| crystal | space group | case | functional | remark | result | measured |
|---|---|---|---|---|---|---|
| C3 Pb5 Si4 | No. 6 | - | PET-OMat-S (machine-learned potential) | - | shear modulus (Hill average) 11.42 GPa; Young's modulus (Hill average) 31.16 GPa; Poisson's ratio (Hill average) 0.364; longitudinal speed of sound in a polycrystal 2.802 km/s; transverse speed of sound in a polycrystal 1.296 km/s; elastic Debye temperature 150.5 K | - |
| hafnium titanate (HfTiO4) | No. 113 | ε_biax = +0.5% in the (001) plane | HSE06 | - | calculated smallest direct gap 4.021 eV | - |
| Al1 N1 Ti2 | No. 194 | - | r2SCAN | - | volume 13.1 Å³/atom | - |
| L12 NbRu3 | - | +2.4% axial strain in the [110] direction | WC | - | density of states within about 0.2 eV of the Fermi level 1.170 states/eV per atom; mean Fermi velocity 4.548 10⁵ m/s | - |
| CoSc2O | R-3m | - | RPA@r²SCAN | - | energy of formation -1.53 eV/atom | - |
| Co5 Ti1 | No. 216 | ε_biax = +1.5% in the (001) plane | r2SCAN | doubtful | volume 12.0 Å³/atom | - |
| Ca3 O3 S4 Ta2 | No. 173 | - | SevenNet-0 (machine-learned potential) | - | volume 19.0 Å³/atom | - |
| Co1 Cr1 Fe6 Ni6 Pt2 | No. 8 | - | r2SCAN | doubtful | volume 12.1 Å³/atom | - |
| indium pyrosilicate (In2Si2O7) | No. 227 | applied [001]–[110] shear of +1.8% | PBEsol | - | mean electron mass 0.27 m_e | - |
| Ge5 Hf1 Rh10 | No. 6 | - | PET-OMAD-S (machine-learned potential) | - | lowest optical phonon at the zone centre (negative if imaginary) 65.93 cm⁻¹ | - |
| Al5 As4 In1 P2 | No. 156 | under 1.5 GPa | DD-RSH-CAM | - | calculated band gap 1.34 eV | - |
| Al1 Ge1 Ir2 Mn2 Ti2 | No. 115 | - | PBEsol+DMFT | - | largest lasting moment of a d shell in the paramagnet 0.573 μB; largest instantaneous moment of a d shell 1.909 μB; mass enhancement of the quasiparticles 1.486 | - |
| Ca4Ni4AlCd | Pmmm | - | PET-OMat-S (machine-learned potential) | - | shear modulus (Hill average) 26.69 GPa; Young's modulus (Hill average) 68.77 GPa; Poisson's ratio (Hill average) 0.288; longitudinal speed of sound in a polycrystal 4.541 km/s; transverse speed of sound in a polycrystal 2.477 km/s; elastic Debye temperature 301.0 K | - |
| L12 Cu3Au | Pm-3m | - | WC | - | density of states within about 0.2 eV of the Fermi level 0.289 states/eV per atom | - |
| C2 Hg1 N2 O2 | No. 64 | under 1.5 GPa | HSE06+D3 | - | calculated smallest direct gap 5.025 eV | C2 Hg1 N2 O2 (Cmce) at ambient pressure: optical gap 4.4 eV (optical measurement) |
| NaCl-type indium monophosphide | - | - | PBEsol | - | volume 20.3 Å³/atom | InP (F-43m): volume 25.41 Å³/atom (diffraction) |